DFT results

Experiment gives USAs (P4/nmm) a saturation moment per atom of 0.39 μB (4.2 K, spontaneous moment from easy-axis magnetisation). USAs (P4/nmm) was studied in WC, where its net magnetization equals 0.7 μB/atom.
Mg2HgZnS4 (Cm) was studied in HSE06, where its calculated lowest direct bandgap equals 2.428 eV and its median of the energy distribution of optical transitions equals 7.474 eV.
Within MACE-MPA-0 (machine-learned potential), Hg2Zn3S2Te3 (R3m) (-1.5% uniaxial strain along [1-100]) is found to have a strain energy of 0.846 meV atom⁻¹ and a uniaxial tensile stress (negative in compression) of -0.627 GPa.
Ba₄As₂S (Fd3̄m) was studied in HSE06, where its calculated lowest direct bandgap equals 1.534 eV.
ZrSrTeO₆ (P312) (under an applied pressure of 6 GPa) was studied in HSE06, where its strong-absorption onset (α = 10 μm⁻¹) equals 6.016 eV, its optical reflectance for 589 nm light equals 8.389 %, its refractive index at a wavelength of 589 nm equals 1.815, its imaginary refractive index (589 nm) equals 0.000, its refractive index at a wavelength of 193 nm equals 2.224 and its imaginary refractive index (193 nm) equals 0.431.
Within HSE06, Cd₂Pb₄Se₅Te (P3̄m1) (remark: without LO-TO splitting) is found to have a highest-frequency Γ mode without LO–TO splitting of 156 cm-1.
Within PBEsol+SOC, AuEu (Cmcm) (remark: doubtful: the average over energy may be far from the value at the Fermi level itself, and can even change the other way) is found to have an electronic DOS in a window of about ±0.2 eV centered on the Fermi energy of 2.312 states/eV per atom.
Ga₆AsSb₅ (Pmm2) was studied in PET-OMat-S (machine-learned potential), where its min. optical phonon freq. at Γ (imag. as negative) equals 41.87 cm-1.
ZnSn₂PbS₄ (P4mm) was studied in PBEsol, where its E_form equals -0.4 eV/atom.
As measured, Cr2Sr3O8 (monoclinic, orbitally ordered, C2/c) has a saturation moment per atom of 0.1515 μB (single crystal, in a saturating field, 1.5 K, pulsed high-field magnetisation). Cr₂Sr₃O₈ (R3̄m) was studied in HLE17, where its net magnetization equals 0.2 μB/atom.
GaNiTi₄N₂ (P6̄m2) (uniaxial [11̄00] strain of -1.5%) was studied in r2SCAN, where its electronic DOS in a window of about ±0.2 eV centered on the Fermi energy equals 0.656 states/eV per atom, its strain energy equals 2.016 meV atom⁻¹ and its uniaxial tensile stress (negative in compression) equals -3.696 GPa.
Within r2SCAN, WCo₅Si₄ (P4/mmm) is found to have a mean atomic volume of 11 Å3/atom.
Within v2-sregTM, Pt₄GeTe₅ (R3̄m) is found to have a calculated bandgap of 0.0 eV.
Within PBEsol, CsMgIrCl6 (P312) (remark: doubtful) is found to have a harmonic average of the effective mass of holes over crystal directions of 3.255 m_0.
Ir₂CoTi₃Si₃ (P3m1) was studied in r2SCAN, where its electronic DOS in a window of about ±0.2 eV centered on the Fermi energy equals 0.649 states/eV per atom.
Bi₂CaO₆ (P3̄1m) ((101̄0)-plane biaxial strain: -0.5%) was studied in TM, where its calculated lowest direct bandgap equals 1.712 eV.
Mn2Ir3Ge (P-3m1) (at 6 GPa) was studied in MACE-MPA-0 (machine-learned potential), where its elastic modulus C44 equals 55.70 GPa, its Poisson's ratio from the Hill-averaged bulk and shear moduli equals 0.404, its vL (polycrystal) equals 4.807 km s⁻¹, its transverse acoustic velocity vT in polycrystalline form equals 1.929 km s⁻¹ and its Debye temperature derived from elastic moduli equals 271.3 K.
Within MS-PBEl, GaAlZnPtSc₄ (R3m) (remark: doubtful: it includes the strain energy of another functional's geometry) is found to have an E_form of -0.7 eV/atom.
Within rev-vdW-DF2, Ta₂WS₄Se₂ (P6̄m2) is found to have a mean atomic volume of 20 Å3/atom.
Co₂TiSi₆ (P3̄m1) ((112̄0)-plane biaxial strain: -1%) was studied in PBEsol, where its electronic DOS in a window of about ±0.2 eV centered on the Fermi energy equals 0.360 states/eV per atom, its strain energy equals 2.596 meV atom⁻¹ and its average in-plane stress (tensile positive) equals -2.772 GPa.
Measurements on unstrained MoFeBa2O6 (Fm-3m) find a volume of 13.13 Å³/atom (diffraction). Within r2SCAN, double perovskite MoFeBa₂O₆ (Fm3̄m) ((110)-plane biaxial strain: -1.6%) is found to have a mean atomic volume of 13 Å3/atom.
V2OF5 (C2) was studied in r2SCAN, where its spin polarisation near the Fermi level equals 100 % and its largest atomic spin magnetic moment equals 1.530 μB.
CaBaGeS₄ (P2₁/m) was studied in PBEsol, where its conduction-band effective mass equals 0.69 m_0.
ZrCu₂Te₃ (Imm2) (under an applied pressure of 2 GPa) was studied in optB86b-vdW, where its calculated lowest direct bandgap equals 0.471 eV.